[WC] trigonal C3Si [P3m1], shear strain of +2.4% between the [0001] and [1-100] directions: calculated Eg = 1.08 eV
[PBE] tetragonal Pb2HfZrO6 [I4/m]: calculated Eg = 2.21 eV
[HSE06@PBE] cubic perovskite CsCdF3 [Pm-3m], (001)-plane biaxial strain: +2%, cell clamped out of plane: calculated Eg = 5.21 eV
[HSE06@PBE] rhombohedral BaSr2P2O8 [R-3m], (0001)-plane biaxial strain: +4.5%, cell clamped out of plane: calculated Eg = 6.40 eV
[LDA] HfSnO4 [P21/m], P21/m order with 40% unlike pairs: calculated Eg = 2.88 eV
[HSEsol] trigonal Ge2BiAsTe5 [P3m1]: calculated Eg = 0.55 eV
[HSE06@PBE] Hf3ZrS3Se5 [P3m1], +3.6% biaxial strain in the (0001) plane: calculated Eg = 1.35 eV
[HSE06@PBE] tetragonal AlGa2As3 [I-4m2], cell parameters taken from AlGa2P3: calculated Eg = 1.83 eV
[HSE06] rhombohedral BaTiO3, -1% uniaxial strain parallel to [0001]: calculated Eg = 3.89 eV; vs lab value: unstrained BaTiO3 (P4mm): band gap = 3.3 eV
[r2SCAN] ZrTiGe2Si2 [P2], -0.5% biaxial strain in the (001) plane: calculated Eg = 0.00 eV
[HSE06@PBE] cubic SbF3 [Fm-3m]: calculated Eg = 5.21 eV; vs lab value: SbF3 (Ama2): optical gap = 4.3 eV (UV-vis-NIR absorption edge)
[HSE06@PBE] orthorhombic ordered In0.5Al0.5N [Pmn2_1]: calculated Eg = 2.18 eV; vs lab value: In0.5Al0.5N (alloy, wurtzite, P63mc): optical gap = 2.56 eV (film, sputtered on sapphire, degenerate n-type 10^20-10^21 cm-3, Burstein-Moss shifted)
[LDA] K3TaNb2O9 [P4mm]: calculated Eg = 1.52 eV
[GW (G0W0 from PBE)] ZrO2 [P42/nmc], at 4 GPa: calculated Eg = 5.52 eV; vs lab value: ZrO2 (tetragonal, P42/nmc) at ambient pressure: band gap = 5.8 eV
[vdW-DF2] Mg3Zn5O8 [Cm]: calculated Eg = 1.77 eV
[r2SCAN] tetragonal Ga2AlBi3 [I-4m2]: calculated Eg = 0.00 eV
[rev-vdW-DF2] rock-salt TiN [Fm-3m], +4.5% shear strain between [001] and [110]: calculated Eg = 0.00 eV; vs lab value: unstrained TiN (rock-salt (B1), Fm-3m): band gap = 0 eV (a metal, no gap)
[PBEsol] tetragonal TiTaNbCo9 [P4mm], (110)-plane biaxial strain: +3%, cell clamped out of plane: calculated Eg = 0.00 eV
[LDA] monoclinic Na4CuO3 [Cc]: calculated Eg = 0.41 eV
[GW (G0W0 from PBE)] tetragonal SrTiO3 [P4mm]: calculated Eg = 3.40 eV; vs lab value: SrTiO3 (perovskite, Pm-3m): band gap = 3.3 eV
[optB88-vdW] SnWS4, sheet: calculated Eg = 0.00 eV
[PBE0] orthorhombic Ba2HfTiO6 [Pmm2]: calculated Eg = 4.57 eV; vs lab value: BaHf0.5Ti0.5O3 (alloy, amorphous): optical gap = 4.6 eV (film, spectroscopic ellipsometry)
[r2SCAN] antiperovskite Cr3GaN, (001)-plane biaxial strain: -3.6%, cell clamped out of plane: calculated Eg = 0.00 eV
[GW (G0W0 from PBE)] α-Al2O3, under an applied pressure of 15 GPa: calculated Eg = 9.62 eV; vs lab value: Al2O3 (α, R-3c) at ambient pressure: band gap = 8.7 eV (single crystal)